With OFR2, we obtain for TaAl3 (P4/mmm) a V/N of 16 Å^3/atom. In experiments on TaAl3 (I4/mmm), the volume is 15.75 Å³/atom (293 K, diffraction).
Calculations on Al3B2As5 (#44) with hybrid DFT (HSE06) (remark: doubtful) yield a CBM effective mass of 0.31 m_0.